{"compound": "Y3ScO6", "space_group": "R3", "system": "-1.6% uniaxial strain along [0001]", "method": "PET-OMAD-S (machine-learned potential)", "energy relative to the unstrained cell [meV/atom]": 1.430, "uniaxial stress, positive in tension [GPa]": -2.125}
{"compound": "Rb2CaZn2S4", "space_group": "C2/m", "method": "HSE06 hybrid DFT", "calculated band gap [eV]": 3.63}
{"compound": "NbTlOBr4", "space_group": "C2, No. 5", "system": "-0.8% (010) biaxial strain", "lab value": "NbTlOBr4 (C2): a = 13.049, b = 4.027, c = 7.706 Å (crystal structure determination, on the paper's own axes)", "method": "r²SCAN+rVV10", "lattice constant a [Å]": 12.96, "lattice constant b [Å]": 3.981, "lattice constant c [Å]": 7.604, "density [g/cm³]": 5.619, "mean distance to the nearest neighbour [Å]": 2.437, "shortest distance from Br to its first shell of neighbours [Å]": 2.548}
{"compound": "Ru3NbO8", "space_group": "C2/m, No. 12", "system": "(001) in-plane biaxial strain of +2%, no out-of-plane cell relaxation", "method": "r2SCAN meta-GGA", "mean distance to the nearest neighbour [Å]": 1.996, "shortest distance from Nb to its first shell of neighbours [Å]": 2.012, "longest distance from Nb to its first shell of neighbours [Å]": 2.013}
{"compound": "Cd2Zn2Se3Te", "space_group": "C2", "system": "-1% biaxial strain in the (001) plane", "method": "GW (G0W0 from r²SCAN)", "calculated smallest direct gap [eV]": 1.764}
{"compound": "MoRuN2", "space_group": "R-3m, No. 166", "method": "GGA-PBEsol", "density of states within about 0.2 eV of the Fermi level [states/eV per atom]": 0.671, "mean Fermi velocity [10⁵ m/s]": 4.871}
{"compound": "NbFeLaBaO6", "space_group": "I-4, No. 82", "method": "r2SCAN meta-GGA", "density of states within about 0.2 eV of the Fermi level [states/eV per atom]": 0.330, "spin polarisation near the Fermi level [%]": -100, "largest spin moment on one atom [μB]": 3.754}
{"compound": "TiSn2SSe5", "space_group": "P3m1", "system": "on the lattice of HfSn2SSe5", "method": "rev-vdW-DF2", "remark": "doubtful: the gap is so narrow that the bands may be inverted", "hole mass (harmonic mean over directions) [m_e]": 0.739}
{"compound": "RbZn4P3", "space_group": "R-3m", "method": "GGA-PBEsol", "formation energy [eV per atom]": -0.28}
{"compound": "Al5GaP4As2", "space_group": "Cm, No. 8", "method": "r2SCAN meta-GGA", "volume [Å³ per atom]": 21.2}
{"compound": "Cd3Mg2SeTe4", "space_group": "Cm, No. 8", "method": "AM05", "electron effective mass [electron masses]": 0.12}
{"compound": "Sn2Mn2Ba", "space_group": "I4/mmm, No. 139", "method": "PBEsol+DMFT", "largest lasting moment of a d shell in the paramagnet [μB]": 3.565, "largest instantaneous moment of a d shell [μB]": 3.691}